Calculated properties

RbS3Sn (P-1) by AFQMC on cohesion (against r2SCAN+rVV10) => correction by AFQMC to the cohesive energy -0.05 eV per atom
AlTc2Ti3 (Fd-3m) by DFT (r2SCAN) => volume 15.9 Å³/atom
AlSnV4 (Cmmm) by DFT (r2SCAN) => largest atomic moment 1.40 μB, magnetisation 0.00 T, size of the spin polarisation at Fermi level 0.00 %, lead of parallel spins over the best other order -31 meV per magnetic atom
Ga2NTi6(001) (P4/mmm) by DFT (r2SCAN) => surface energy 1.87 J/m2
Ba2S3 (I41md) by the RPA on formation and cohesion (on r2SCAN's orbitals) => cohesive energy by the RPA 4.30 eV per atom, formation energy by the RPA -1.95 eV per atom
NaSrAs3O9 (P-1) by r2SCAN+rVV10 => calculated band gap 3.93 eV
orthorhombic La2CoO4 (Cmce) by r2SCAN+U => volume 13.9 Å³/atom; vs expt.: volume = 13.50 Å³/atom (diffraction)
Tb3Cu4Sn4 (Immm) by r2SCAN+rVV10 => shear modulus 55 GPa, Young's modulus 138 GPa